hexagonal yttrium oxide [P-3m1] / WC / calculated smallest direct gap 4.552 eV; vs measured: Y2O3 (Ia-3): band gap 5.6 eV (approximate)
GaTeCl [Pnnm] / PBEsol+D3(BJ) / calculated smallest direct gap 2.095 eV
GaAl2N3 [Cmc21], (100) surface, 9.4 Å film / HSE06@PBE / calculated smallest direct gap 3.941 eV; vs measured: GaAl2N3 (alloy, P63mc): band gap 4.87 eV (film, optical transmittance and reflectance)
WMoS₃Se [Pm], isolated sheet, 1 layer thick / HSE06@PBE / calculated smallest direct gap 2.343 eV
AlBN₂, (010) surface slab, around 10 Å in thickness, indices relative to the ordered structure's axes / HSE06 / calculated smallest direct gap 3.292 eV
Ge₅Si(010) slab [Imm2], H-terminated 6.0 Å slab / HSE06@PBE / calculated smallest direct gap 2.119 eV
BiAlO₃(001) slab [C2/m], 13.5 Å thick film / HSE06@PBE / calculated smallest direct gap 2.900 eV
wurtzite beryllium selenide / PBE / calculated smallest direct gap 3.954 eV; vs measured: BeSe (zincblende, F-43m): smallest direct gap 5.5 eV (direct gap at zone centre)
Al₄BSb₅ [Imm2] / HSE06@PBE / calculated smallest direct gap 1.049 eV
Sb2Se2Te [R3m], sheet, 1 layer / PBE+D3 / calculated smallest direct gap 0.974 eV
zinc-blende InP [F-43m], (110) surface, 12.6 Å film / revTPSS / calculated smallest direct gap 1.129 eV; vs measured: bulk InP (cubic (-43m), F-43m): band gap 1.35 eV
LiGaS₂ (lithium thiogallate) [P3m1], (11-20) surface plane, 15.2 Å thick film / PBE / calculated smallest direct gap 1.438 eV; vs measured: LiGaS2 (Pna21): optical gap 4.02 eV (at 80 K, from a Tauc plot of absorption, on a single crystal)